| Crystal | Symmetry | System | expt. | Functional | Remark | Result |
|---|---|---|---|---|---|---|
| hexagonal Hf₃Al₃C₅ | P6₃/mmc | - | - | PBE | doubtful: it includes the strain energy of another functional's geometry | formation energy from the elements -0.64 eV/atom |
| beta-tin(IV) nitride | P6₃/m | - | - | PBEsol | - | ⟨dNN⟩ 2.026 Å; unit-cell parameter a 8.814 Å; unit-cell parameter c 3.429 Å; average nearest-neighbor distance at the 4-coordinate Sn site 2.036 Å |
| monoclinic lutetium orthotantalate (LuTaO₄) | P2₁ | - | - | PBE | - | formation energy from the elements -3.21 eV/atom |
| hexagonal lithium iodide (LiI) | P6₃mc | under biaxial strain of -2.25% in the (0001) plane, other dimensions fixed | - | GLLB-SC | - | orientationally averaged effective hole mass (harmonic average) 0.984 mₑ |
| orthorhombic RhCuAl | Pmmm | using the CoCuAl cell parameters | - | PBEsol | - | ⟨dNN⟩ 2.369 Å; average nearest-neighbor distance at the 10-coordinate Rh site 2.571 Å |
| orthorhombic ScGaAlN₃ | Imm2 | - | - | PBE | - | cell volume per atom 10.0 Å^3/atom |
| MnP-type NiSi | Pnma | - | - | r²SCAN | - | electronic density of states at the Fermi level N(EF) 0.261 states/eV per atom |
| monoclinic Li₅TaO₅ | C2/m | - | - | GW (G0W0 from PBE) | - | theoretical VBM–CBM gap 5.83 eV |
| rock-salt lanthanum monoarsenide | Fm-3m | [111] axis strained uniaxially by +0.5% | - | revPBE+D3(BJ) | without LO-TO splitting | ω_max(Γ) 144 cm^-1 |
| rhombohedral SrAl₂TiO₆ | R32 | P = 2.5 GPa | - | rigid-ion Morse (force field) | - | cell volume per atom 10.4 Å^3/atom |
| rhombohedral LuGa₂AlO₆ | R3 | - | - | WC | - | electron effective mass 0.31 mₑ |
| Nb5CN4 | R-3m | at 10 GPa | - | r²SCAN | - | unit-cell parameter a 3.105 Å; unit-cell parameter c 37.89 Å; density 8.385 g/cm3; ⟨dNN⟩ 2.177 Å; minimum distance from N to its nearest neighbors 2.173 Å; maximum first-shell bond length around nitrogen 2.251 Å |
| tetragonal ordered Ga₀.₅Al₀.₅Sb | P-4m2 | - | - | PET-OMAD-S (machine-learned potential) | - | bulk modulus 48 GPa |
| tetragonal KAg₂PS₄ | I-42m | (100) in-plane biaxial strain of +1% | - | PBE | - | theoretical min. direct gap 1.896 eV |
| Bi2PbSnO6 | R-3 | - | - | MACE-MPA-0 (machine-learned potential) | - | cell volume per atom 17.1 Å^3/atom |
| Sc2ZrAs2Se2 | Pmmm | - | - | PBEsol | - | maximum first-shell bond length around selenium 2.683 Å |
| NbP | I41md | - | - | r²SCAN | - | lowest Γ-point phonon frequency excluding acoustic modes (imaginary reported as negative) 184.9 cm^-1 |
| Sc2V2NiAg | P4/mmm | - | - | PBE | - | average DOS within approximately ±0.2 eV of the Fermi level 1.033 states/eV per atom |
| orthorhombic GaAl₂P₂As | Imm2 | - | - | PBE | - | lowest Γ-point phonon frequency excluding acoustic modes (imaginary reported as negative) 98.84 cm^-1 |
| ScCu2GaO4 | P-3m1 | - | - | r²SCAN | - | C33 450.2 GPa; C44 25.70 GPa; νH 0.347; longitudinal wave speed cL in a polycrystal 6.552 km s⁻¹; shear sound speed (polycrystalline) 3.173 km s⁻¹; Debye temperature ΘD from the average sound velocity 466.3 K |
| tetragonal Li₂PbNAs | P4/mmm | - | - | RPBE | - | average DOS within approximately ±0.2 eV of the Fermi level 0.654 states/eV per atom; Hill-averaged shear modulus GH 25.87 GPa; aggregate Young's modulus Y (VRH) 66.79 GPa; C11 98.82 GPa; C12 39.44 GPa; C13 24.95 GPa |
| orthorhombic Ga₂AlAs₃ | Imm2 | - | - | PET-OMat-S (machine-learned potential) | without LO-TO splitting | ω_max(Γ) 346 cm^-1 |
| tetragonal Zr₄CN₂ | I4/mmm | - | - | LDA | doubtful: it includes the strain energy of another functional's geometry | formation energy from the elements -1.70 eV/atom |
| rock-salt titanium mononitride | Fm-3m | - | volume 9.51 Å³/atom (diffraction) | LDA | - | cell volume per atom 9.1 Å^3/atom |
| half-Heusler HfPdSn | - | - | - | PET-OMat-S (machine-learned potential) | without LO-TO splitting | ω_max(Γ) 181 cm^-1 |
| tetragonal Sr₂ZrTiO₆ | P4mm | - | - | MACE-MPA-0 (machine-learned potential) | - | formation energy from the elements -3.31 eV/atom |
| rhombohedral ordered Ge₀.₂₅Si₀.₇₅ | R3m | (0001) in-plane biaxial strain of -2.4% | - | GFN1-xTB (tight binding) | - | lowest Γ-point phonon frequency excluding acoustic modes (imaginary reported as negative) 77.50 cm^-1 |
| B2 NiTi | Pm-3m | - | band gap 0 eV (austenite, metallic, no gap) | r²SCAN | - | theoretical VBM–CBM gap 0.00 eV |
| monoclinic Pt₂Pd₃RuSi₃ | Pm | [100] axis strained uniaxially by -1.5% | - | r²SCAN | - | maximum first-shell bond length around silicon 2.621 Å; average strain perpendicular to the loading direction 0.671 % |
| tetragonal ordered PbGe₀.₅Sn₀.₅ | P-4m2 | - | - | LDA | - | average DOS within approximately ±0.2 eV of the Fermi level 0.186 states/eV per atom; mean magnitude of the group velocity on the Fermi surface 6.694 10⁵ m/s |
| orthorhombic palladium diselenide | Pbca | - | - | rVV10 | - | bulk modulus 82 GPa |
| hexagonal V₂WMoS₈ | P-6m2 | ε = +2% along [1-100], all other strain components zero | - | PBE+D3(BJ) | - | magnetic moment per atom 0.13 μ_B/atom |